[MS2] P, sheet: ionization potential (IP) = 6.48 eV
[DFT (PBEsol)] Ti3ScN4 (space group Pm-3m, No. 221): D_calc = 5.227 g/cc, average distance from each atom to its closest neighbor = 2.134 Å, lattice constant a = 4.267 Å, average nearest-neighbor distance around Ti (CN = 6) = 2.134 Å, average nearest-neighbor distance around Sc (CN = 6) = 2.134 Å
[PBE0] magnesium scandium sulfide (space group Fd-3m, No. 227): calculated energy gap = 3.32 eV [expt.: band gap 3.0 eV (powder, 300 K, optical)]
[r2SCAN meta-GGA] TiPS3 (space group R-3, No. 148), sheet, 2-layer slab (remark: doubtful): density of states at the Fermi energy = 0.247 states/eV per atom, spin polarization ratio near the Fermi energy = -87.32 %, maximum atom-resolved spin moment = 0.765 Bohr magnetons
[r²SCAN+rVV10] D019 MoCo3 (space group P63/mmc), (10-10) surface, 4.4 Å film (remark: doubtful): calculated energy gap = 0.00 eV
[RPBE] Sn2AsI (space group R-3m), (11-20) surface, 8.5 Å film (remark: doubtful: it includes the strain energy of another functional's geometry): surface energy per unit area = 0.20 J m-2
[WC] Ta2SiGe (space group Pmmm, No. 47): calculated energy gap = 0.00 eV
[DFT (PBE)] aluminium nitride, neutral Al monovacancy in a sheet, 32-atom simulation cell, N-rich chemical potentials: defect formation energy = 8.09 eV
[DFT (PBEsol)] Ni2ThB2C (space group I4/mmm, No. 139), Ni-site Fe, substituted fraction x = 1/10: near-Fermi-level density of states (DOS, window half-width ≈ 0.4 eV) = 0.495 states/eV per atom
[DFT (PBEsol)] FeB-type YNi (space group Pnma): volume = 19.4 Å³/atom [expt.: volume 20.34 Å³/atom (diffraction)]
[DFT (PBEsol)] WGeSi (space group I4mm), neutral H interstitial, 27-atom cell: maximum displacement of a host atom from its unrelaxed position = 0.150 Å
[r2SCAN meta-GGA] Cs2FI (space group P4/mbm, No. 127), I-site Se, substituted fraction x = 1/8: calculated largest gap near E_F = 2.397 eV, calculated HOMO-LUMO energy gap ΔE_HL = 1.139 eV
[revPBE] HfTiSi2 (space group P21/m), (010) surface, 5.6 Å film (remark: doubtful: it includes the strain energy of another functional's geometry): surface energy per unit area = 1.69 J m-2
[DFT (PBEsol)] PdSeS (space group Pca2_1, No. 29): softest optical mode frequency at q = 0 (negative if unstable) = 30.11 1/cm
[DFT (PBEsol)] In3Sb2As (space group P2_1, No. 4): calculated HOMO-LUMO energy gap ΔE_HL = 0.000 eV
[HSE06@PBE] ZnCdCl4 (space group C2/m, No. 12), sheet, thickness 1 layer: calculated direct band gap = 5.432 eV
[MACE-MPA-0 (machine-learned potential)] Ba3SrCo4O12 (space group Pm): Hill-averaged shear modulus G_H = 25.15 GPa, Young's modulus (Voigt–Reuss–Hill average) = 67.58 GPa, Poisson's ratio (Voigt–Reuss–Hill average) = 0.343
[HSE06@PBE] (001)-oriented SnAg2BaS4 surface (space group I222, No. 23), d_slab = 8.3 Å: calculated direct band gap = 2.301 eV
[DFT (PBEsol)] (100)-oriented CuAu surface (space group Pmmn, No. 59), d_slab = 4.2 Å: surface energy per unit area = 1.49 J m-2
[r2SCAN meta-GGA] cubic disodium tungstate: lattice constant a = 9.089 Å, D_calc = 5.199 g/cc, average distance from each atom to its closest neighbor = 1.955 Å, average nearest-neighbor distance around W (CN = 4) = 1.784 Å [expt.: a = 9.13 Å (298 K, time-of-flight neutron powder diffraction)]
[DFT (PBEsol)] (010)-oriented Ga3As2Sb surface (space group Cc, No. 9), d_slab = 10.7 Å: calculated direct band gap = 0.821 eV
[AM05] C15 Mo2Zr (space group Fd-3m, No. 227), neutral antisite Mo on the Zr sublattice, 24-atom simulation cell: near-Fermi-level density of states (DOS, window half-width ≈ 0.4 eV) = 0.713 states/eV per atom
[DFT (PBE)] Cd5ZnP2BiAs (space group Amm2, No. 38) (remark: doubtful: it includes the strain energy of another functional's geometry): Cd5ZnP2As2–Cd5ZnP2Bi2 mixing energy (Cmmm endmembers as reference) = -9.439 meV per atom
[DFT (PBEsol)] aluminium tantalate (space group C2/m, No. 12), O-site N (site 1 of 4), substituted fraction x = 1/24: net μ_spin per cell = 1 Bohr magnetons, maximum atom-resolved spin moment = 0.528 Bohr magnetons
[DFT-LDA] (100)-oriented MoTiC surface (space group I-4m2, No. 119), d_slab = 8.5 Å: near-Fermi-level density of states (DOS, window half-width ≈ 0.2 eV) = 0.820 states/eV per atom
[DFT (PBE)] ZrTiO4 (space group P21212), (010) surface, 5.1 Å film: surface energy per unit area = 0.90 J m-2
[r²SCAN+rVV10] Sn2S3Se (space group Cm, No. 8), sheet, 2-layer slab: cleaving energy = 0.27 J m-2
[DFT (PBE)] AlGaNAs (space group R3m, No. 160): lattice constant a = 3.622 Å, c-axis lattice parameter = 18.10 Å, D_calc = 4.498 g/cc, average distance from each atom to its closest neighbor = 2.078 Å, average nearest-neighbor distance around As (CN = 4) = 2.396 Å
[DFT (PBEsol)] (100)-oriented Pd2GeSi surface (space group Pmn2_1, No. 31), d_slab = 7.0 Å: near-Fermi-level density of states (DOS, window half-width ≈ 0.2 eV) = 0.357 states/eV per atom
[PET-OMAD-S (machine-learned potential)] TiHfSe4 (space group C2/m, No. 12) (remark: doubtful: it includes the strain energy of another functional's geometry): heat of formation = -1.22 eV atom⁻¹
[rev-vdW-DF2] (10-11)-oriented CuAl surface (space group R-3m, No. 166), d_slab = 9.6 Å (remark: doubtful: it includes the strain energy of another functional's geometry): surface energy per unit area = 1.10 J m-2
[PBE+D3(BJ)] 1T-tin(IV) selenide (space group P-3m1, No. 164): hole conductivity effective mass (directional harmonic mean) = 0.550 m_e